GdCuW2O8 (P-1): calculated and measured properties

### Volume
| source | value | notes |
|---|---|---|
| experiment | 12.63 Å³/atom | diffraction |
| PBE+U | 13.19 Å³/atom | calculated |
| r²SCAN+U | 12.57 Å³/atom | calculated |
| r2SCAN meta-GGA | 12.55 Å³/atom | calculated |